Simulation summary

formula & symmetry & theory & volume [Å³ per atom] & experiment \\
\hline
iron(II) thiocyanate & C2/m & r2SCAN+rVV10 & 16.4 & volume 16.92 Å³/atom (10 K, diffraction) \\